{"formula": "ordered Ga0.2Al0.8Sb(100) surface", "sg": "Imm2, no. 44", "case": "8.7 Å thick layer", "xc": "r2SCAN meta-GGA", "CBM depth below vacuum [eV]": 4.0}
{"formula": "ordered ZnS0.5Se0.5(10-10) surface", "sg": "P63mc, no. 186", "case": "6.7 Å thick layer", "xc": "DFT (PBEsol)", "CBM depth below vacuum [eV]": 3.8}
{"formula": "Ge3Si3P4As2", "case": "sheet", "xc": "r2SCAN meta-GGA", "remark": "doubtful", "CBM depth below vacuum [eV]": 3.8}
{"formula": "ε-InSe", "case": "isolated sheet, 3 layers thick", "xc": "PBE+D3(BJ)", "CBM depth below vacuum [eV]": 4.7, "experiment": "InSe (layered, R3m): electron affinity = 4.45 eV (few layers)"}
{"formula": "thortveitite-type Cd2As2O7(110) surface", "case": "16.4 Å thick layer", "xc": "r²SCAN+rVV10", "CBM depth below vacuum [eV]": 5.1}
{"formula": "high-temperature tetragonal NbPO5(100) surface", "case": "9.7 Å thick layer", "xc": "DFT (PBEsol)", "CBM depth below vacuum [eV]": 5.3}
{"formula": "ordered InP0.6Sb0.4(11-20) surface", "sg": "R3m, no. 160", "case": "4.3 Å thick layer", "xc": "DFT (PBEsol)", "CBM depth below vacuum [eV]": 3.7}
{"formula": "ordered Ge0.75Si0.25(11-20) surface", "sg": "P3m1, no. 156", "case": "slab thickness 12.0 Å, H-passivated", "xc": "r2SCAN meta-GGA", "CBM depth below vacuum [eV]": 3.5}
{"formula": "ordered Zn0.5Cd0.5Te(110) surface", "sg": "I-42d, no. 122", "case": "8.9 Å thick layer", "xc": "DFT (PBEsol)", "CBM depth below vacuum [eV]": 3.6}
{"formula": "ordered WS1.5Te0.5", "sg": "Pmn21, no. 31", "case": "isolated sheet, 1L", "xc": "PBE+D3(BJ)", "remark": "doubtful", "CBM depth below vacuum [eV]": 4.2}
{"formula": "ordered Cd0.25Zn0.75S(11-20) surface", "sg": "P3m1, no. 156", "case": "5.9 Å thick layer", "xc": "DFT (PBE)", "CBM depth below vacuum [eV]": 3.8}
{"formula": "HfPtSSe3", "sg": "Cm, no. 8", "case": "isolated sheet, 4 layers thick", "xc": "DFT (PBEsol)", "remark": "doubtful", "CBM depth below vacuum [eV]": 4.9}
{"formula": "wurtzite GaAs(10-10) surface", "case": "3.4 Å thick layer", "xc": "DFT-LDA", "CBM depth below vacuum [eV]": 3.7, "experiment": "GaAs (F-43m): electron affinity = 4.07 eV (300 K)"}
{"formula": "GaSb", "case": "film, in (110) orientation,, film thickness ~11 Å", "xc": "HSE06@PBE", "CBM depth below vacuum [eV]": 3.8}
{"formula": "ordered Sn0.5Ge0.5S", "case": "isolated sheet", "xc": "PW91", "CBM depth below vacuum [eV]": 3.9}
{"formula": "hexagonal CdTe(10-10) surface", "case": "8.1 Å thick layer", "xc": "HSE06@PBE", "CBM depth below vacuum [eV]": 3.8, "experiment": "CdTe (F-43m): electron affinity = 4.5 eV (300 K)"}
{"formula": "BaTeS2", "sg": "P-421m", "case": "(100) surface, 3.6 Å film", "xc": "HSE06@PBE", "CBM depth below vacuum [eV]": 3.1}
{"formula": "Ag2HgSiTe4", "sg": "I-42m", "case": "(100) surface, 6.3 Å film", "xc": "rev-vdW-DF2", "CBM depth below vacuum [eV]": 4.1}
{"formula": "SnSi2Ge3(100) surface", "sg": "I-4m2, no. 119", "case": "slab thickness 8.2 Å, H-passivated", "xc": "DFT (PBE)", "CBM depth below vacuum [eV]": 3.5}
{"formula": "B3 MgO(110) surface", "case": "11.4 Å thick layer", "xc": "MS2", "CBM depth below vacuum [eV]": 2.4, "experiment": "MgO (rocksalt, Fm-3m): electron affinity = 0.85 eV (300 K)"}
{"formula": "HfO2(100) surface", "sg": "Pca21, no. 29", "case": "5.2 Å thick layer", "xc": "HSE06@PBE", "CBM depth below vacuum [eV]": 2.7, "experiment": "HfO2 (phase not stated): electron affinity = 2.5 eV"}
{"formula": "BC8 Ge(110) surface", "case": "slab thickness 5.0 Å, H-passivated", "xc": "DFT (PBE)", "CBM depth below vacuum [eV]": 3.6}
{"formula": "Cd2SeTe", "sg": "P3m1", "case": "(11-20) surface, 6.7 Å film", "xc": "r2SCAN meta-GGA", "CBM depth below vacuum [eV]": 3.8}
{"formula": "BiSbSeTe2", "sg": "R3m", "case": "sheet, 3 layers", "xc": "PBE+D3(BJ)", "remark": "doubtful", "CBM depth below vacuum [eV]": 4.6}
{"formula": "W3MoS7Te", "sg": "Cm, no. 8", "case": "isolated sheet, 1L", "xc": "PBE0@PBE", "remark": "doubtful", "CBM depth below vacuum [eV]": 3.0}
{"formula": "TiNiSi(110) surface", "sg": "F-43m, no. 216", "case": "3.9 Å thick layer", "xc": "DFT (PBEsol)", "CBM depth below vacuum [eV]": 4.1}
{"formula": "ZnSe", "case": "film, in (110) orientation,, ~12 Å thick, outermost Se replaced by S", "xc": "DFT (PBE)", "CBM depth below vacuum [eV]": 4.1}
{"formula": "Hg2ZnTe3(010) surface", "sg": "Imm2, no. 44", "case": "13.3 Å thick layer", "xc": "DFT-LDA", "CBM depth below vacuum [eV]": 4.5}
{"formula": "GeSiO4", "sg": "P2/c", "case": "(001) surface, 9.3 Å film", "xc": "r2SCAN meta-GGA", "CBM depth below vacuum [eV]": 3.6}
{"formula": "ordered ZnSe0.5Te0.5(11-20) surface", "sg": "P3m1, no. 156", "case": "6.3 Å thick layer", "xc": "DFT (PBE)", "CBM depth below vacuum [eV]": 3.6}
{"formula": "Zn3S2Se", "sg": "Imm2", "case": "(010) surface, 11.6 Å film", "xc": "DFT (PBEsol)", "CBM depth below vacuum [eV]": 3.8}
{"formula": "ordered Cd0.8Hg0.2Te(100) surface", "sg": "I-4, no. 82", "case": "5.1 Å thick layer", "xc": "DFT (PBEsol)", "CBM depth below vacuum [eV]": 3.7}